- ordered MoSe1.5Te0.5 in P3m1, (0001) plane strained biaxially by +1.2%: PBE+D3(BJ) orientationally averaged effective hole mass (harmonic average) 1.012 m₀, energy relative to the unstrained structure 3.518 meV atom⁻¹, mean in-plane normal stress in the tension-positive convention 2.340 GPa
- Ta3SbO10 in Pm: DFT (PBE) orientationally averaged effective hole mass (harmonic average) 2.358 m₀
- HfO2 in P42/mnm, same cell size and shape as TiO2: DFT (PBE) orientationally averaged effective hole mass (harmonic average) 1.735 m₀
- anatase-type SnO2, (100) plane strained biaxially by -4.5%: DFT (PBE) (remark: doubtful) orientationally averaged effective hole mass (harmonic average) 2.373 m₀
- Mg2Cd3Hg3S8 in P222, on the lattice of Mg2Cd3Hg3Se8: DFT (PBE) orientationally averaged effective hole mass (harmonic average) 0.247 m₀
- 2H-WSe2: DFT (LDA) orientationally averaged effective hole mass (harmonic average) 0.904 m₀ [experimental value: WSe2 (1H monolayer, P63/mmc): hole mass 0.4 m_e (monolayer, doped, scanning SET compressibility)]
- ordered Ge0.5Si2.5N4 in Pm, (010) plane strained biaxially by +2.4%: GFN1-xTB (tight binding) orientationally averaged effective hole mass (harmonic average) 1.965 m₀, energy relative to the unstrained structure 15.48 meV atom⁻¹, mean in-plane normal stress in the tension-positive convention 8.679 GPa
- ordered In0.75Ga0.25P in R3m, (0001) plane strained biaxially by -0.8%: DFT (PBEsol) orientationally averaged effective hole mass (harmonic average) 0.139 m₀, energy relative to the unstrained structure 1.440 meV atom⁻¹, mean in-plane normal stress in the tension-positive convention -1.170 GPa
- Cs2AgYCl6 in Fm-3m: DFT (LDA) orientationally averaged effective hole mass (harmonic average) 0.822 m₀
- WSSe, sheet, +1% uniaxial strain along a shortest lattice vector: GLLB-SC orientationally averaged effective hole mass (harmonic average) 0.399 m₀
- cubic BaTiO3 in Pm-3m, +2.25% shear strain between [001] and [110]: vdW-DF-cx orientationally averaged effective hole mass (harmonic average) 1.116 m₀
- MgCrO4 in Cmcm, uniaxial strain ε = +2% along [001]: DFT (PBEsol) orientationally averaged effective hole mass (harmonic average) 2.064 m₀, energy relative to the unstrained structure 0.966 meV atom⁻¹, uniaxial stress σ (positive in tension) 1.576 GPa